formula & symmetry & case & theory & remark & result & measured \\
\hline
V2WMn2 & R-3m, No. 166 & - & RPA@r2SCAN & - & ΔH_f -0.06 eV atom⁻¹ & - \\
CsAsH & C2/m & - & PET-MAD-S 1.6 (machine-learned potential) & - & ΔH_f -0.39 eV atom⁻¹ & - \\
BaSrLa2CoTe2O12 & R3 & - & PBEsol & - & largest atomic spin magnetic moment 2.495 μB & - \\
Ca2CoO3Br & P4/nmm, No. 129 & - & r2SCAN+D3(BJ) & - & hole effective mass (harmonic mean over directions) 4.916 m_0; arithmetic mean of the Voigt and Reuss shear moduli 43.45 GPa; VRH Young's modulus 105.4 GPa; stiffness matrix element C11 215.3 GPa; stiffness matrix element C12 52.88 GPa & - \\
CsErO2 & R-3m & - & HSE06 & - & calculated bandgap 3.78 eV & - \\
CaFeSn2 & Cmcm, No. 63 & - & r²SCAN & - & V/N 24.7 Å^3/atom & - \\
TiOsPb & Cmcm, No. 63 & - & r²SCAN & - & electronic DOS in a window of about ±0.4 eV centered on the Fermi energy 0.607 states/eV per atom & - \\
BaAg2GeSi & I4mm & - & r²SCAN & - & V/N 22.3 Å^3/atom & - \\
TlGeTe3 & P21/m, No. 11 & external pressure of 0.5 GPa & r²SCAN & doubtful: the cells may differ in a second way, such as a distortion that only some of them made, so their differences needn't come from the stated change & V/N 30.6 Å^3/atom & - \\
W4CuAgGa2 & Pm & +3% biaxial strain in the (001) plane, other dimensions held & r2SCAN+SOC & - & calculated bandgap 0.00 eV & - \\
C30H12O4 & P-1, No. 2 & external pressure of 2 GPa & PBEsol+D3(BJ) & - & calculated bandgap 1.26 eV & C30H12O4 (P-1): optical gap = 2.2 eV (film, UV-vis absorption onset) \\
C22H18N4O6S2 & P21/c & +1.5% uniaxial strain along [100] & rVV10 & - & V/N 9.9 Å^3/atom & unstrained C22H18N4O6S2 (P21/c): volume = 9.99 Å³/atom (123 K, diffraction) \\